Formula, Symmetry, System, Functional, Calculated band-gap energy [eV], experimental value
thortveitite (Sc2Si2O7), C2/m, at 10 GPa, GW (G0W0@HSE06), 8.16, -
BaAg₂GeSSe₃, No. 8, -, HSE06, 1.16, -
LaY₂RhPd₂Sn₃, No. 38, -, mBEEF, 0.00, -
Ca4ZnSn2, R-3m, -, MS1, 0.00, -
Mo₅Ge₃, No. 140, [100]–[001] shear strain: +1.5%, HISS, 0.00, "unstrained Mo5Ge3 (I4/mcm): band gap 0 eV (metallic, no gap)"
Hg2MgSTe2, I-4m2, "+1% biaxial strain in the (110) plane, other dimensions held", B3PW91, 1.21, -
CdHfRh4Zn2, P4/mmm, -, MS-PBEl, 0.00, -
Al₇PAs₂Sb₄, No. 160, -, PBEsol, 0.31, -
ZrNiAs, No. 63, (001) plane strained biaxially by +0.8%, LDA, 0.00, -
AgNa₄Cl₅, No. 71, -, HSE06, 4.23, -
Pb₄H₆Cl₁₀Si₄, No. 2, uniaxial [100] strain of -3.6%, HSE06+D3(BJ), 2.98, -
Ca₂Mg₅Si₃, No. 99, -, r2SCAN, 0.00, -
Al₃BN₃Sb, No. 38, -, HSE06, 0.00, -
Fr4Mg2Se3S, Cm, -, HSE06, 2.81, -
HfPt₆Ag, No. 65, ordered Cmmm structure, mBEEF, 0.00, -
C₂₈H₁₈N₂O₂, No. 14, under 4.5 GPa pressure, HSE06+D3(BJ), 0.65, "C28H18N2O2 (P21/c): optical gap 1.7 eV (film, UV-vis absorption edge)"
CuGaTi₂O₆, No. 146, -, HSE06, 2.11, -
SiH₈, No. 119, under 1 GPa pressure, GW (G0W0@HSE06), 11.04, -
MgPbSn₂Se₄, No. 10, -, r2SCAN0, 0.29, -
V2MoSe6, P-1, -, BEEF-vdW, 0.00, -
Sr₂AgBi, No. 123, "initial space group P4/mmm, form 1", HSE06, 0.00, -
K₅AuAs₂, No. 166, -, GW (G0W0@HSE06), 1.93, -
La₂CdS₄, No. 227, -, HSE06, 1.93, "La2CdS4 (Th3P4 type, I-43d): optical gap 2.6 eV (approximate, optical absorption)"
K4Li2AlGaP4, I222, -0.75% biaxial strain in the (001) plane, HSE06, 2.51, -